First-principles data

zincblende SiGe (110) surface [F4̄3m, #216], 7.9 Å film, hydrogen-capped; HSE06@PBE; theoretical band gap: 1.87 eV [measured: Si0.5Ge0.5 (alloy, amorphous): optical gap = 1.43 eV (film, hydrogenated a-Si,Ge:H, about 50 at.% Ge, magnetron sputtered, Tauc plot)]
Nb [Im-3m]; LDA; theoretical band gap: 0.00 eV [measured: band gap = 0 eV (a metal, no gap)]
In2Ga2Te2SeS, sheet; PBE; theoretical band gap: 1.23 eV
Mo₃SeS₅ [Cm, #8], 2D sheet, 2 layers; HSE06@PBE; theoretical band gap: 1.68 eV
RbF, thin film exposing the (001) face, about 11 Å thick, with K for the outermost Rb; HSE06; theoretical band gap: 6.79 eV
TiSi, thin film exposing the (100) face, about 11 Å thick; PBE; theoretical band gap: 0.00 eV
CsCNO (100) surface [Pnma, #62], 11.7 Å film; PBEsol; theoretical band gap: 4.40 eV
orthorhombic WP (100) surface, 14.2 Å film; LDA; theoretical band gap: 0.00 eV [measured: bulk WP (Pnma): band gap = 0 eV (a metal, no gap)]
half-Heusler TaFeSb [F4̄3m, #216]; HSE06; theoretical band gap: 1.60 eV [measured: band gap = 0.53 eV (room-temperature FTIR reflectance)]
Mg2SnS3 [Immm], (010) surface, 5.5 Å film; HSE06; theoretical band gap: 2.76 eV
MoCrO₅S [Pm, #6], 2D sheet, 1 layer; PBE (remark: doubtful); theoretical band gap: 1.36 eV
In₃GaSe₃S [Cm, #8]; HSEsol; theoretical band gap: 1.15 eV
MgZnO2 [P4/mmm]; vdW-DF-C09; theoretical band gap: 1.63 eV [measured: Mg0.5Zn0.5O (alloy): band gap = 4.5 eV (film)]
BaSrCuO₃ (010) surface [Imm2, #44], 8.1 Å film; LDA; theoretical band gap: 0.60 eV
BiSbSe₃ (100) surface [Pnma, #62], 5.8 Å film; HSE06@PBE; theoretical band gap: 1.39 eV
Na₃PS₄, thin film exposing the (001) face, about 14 Å thick (on the ordered crystal's own axes), with Te for the outermost S; HSE06@PBE; theoretical band gap: 2.57 eV